AlCu3 (Pmm2); WC (remark: doubtful); mean Fermi velocity 9.211 10⁵ m/s
NiAs-type CrAs; LDA (remark: doubtful); mean Fermi velocity 3.658 10⁵ m/s
delafossite CoPtO₂; PBEsol (remark: doubtful: two programs disagree under PBEsol); mean Fermi velocity 5.745 10⁵ m/s
SnNiCoSi (P4mm); LDA; mean Fermi velocity 3.482 10⁵ m/s
NbN (Fm3̄m); PBEsol; mean Fermi velocity 9.004 10⁵ m/s; shear modulus (Hill average) 136.9 GPa; Young's modulus (Hill average) 361.7 GPa; elastic constant C11 716.2 GPa; elastic constant C12 146.4 GPa; elastic constant C44 79.75 GPa; vs measured: shear modulus = 165 GPa (Voigt average of elastic constants measured by neutron scattering), Young's modulus = 360 GPa (cubic, 298 K), C11 = 608 GPa (295 K, neutron scattering), C12 = 134 GPa (295 K, neutron scattering), C44 = 117 GPa (295 K, neutron scattering)
SnInLi₂ (Fm3̄m); PBEsol (remark: doubtful); mean Fermi velocity 11.22 10⁵ m/s
In₃Cu (R3̄m); rSCAN (remark: doubtful); mean Fermi velocity 11.57 10⁵ m/s
CuNi (Cmmm); rev-vdW-DF2; mean Fermi velocity 3.247 10⁵ m/s
TiZrN₂ (P6̄m2), (0001)-plane biaxial strain: -0.75%; r2SCAN (remark: doubtful); mean Fermi velocity 4.231 10⁵ m/s
Ni₂MnMo (P4/mmm); PBE (remark: not the ground state; doubtful); mean Fermi velocity 3.132 10⁵ m/s
In₂SbP (P4mm); LDA; mean Fermi velocity 5.180 10⁵ m/s
dyscrasite (Ag₃Sb) (Pmm2), (100)-plane biaxial strain: +2%; PBEsol (remark: doubtful); mean Fermi velocity 8.297 10⁵ m/s
InBSb₂ (Cm); AM05 (remark: doubtful); mean Fermi velocity 6.996 10⁵ m/s
VNbP₂ (Imm2); PBEsol; mean Fermi velocity 2.557 10⁵ m/s
HfTaSi2 (Cmmm); r2SCAN; mean Fermi velocity 5.325 10⁵ m/s
ScNi (Pm3̄m), (001)-plane biaxial strain: +3%; r2SCAN; mean Fermi velocity 6.072 10⁵ m/s; energy relative to the unstrained cell 12.97 meV/atom; mean in-plane stress, positive in tension 4.636 GPa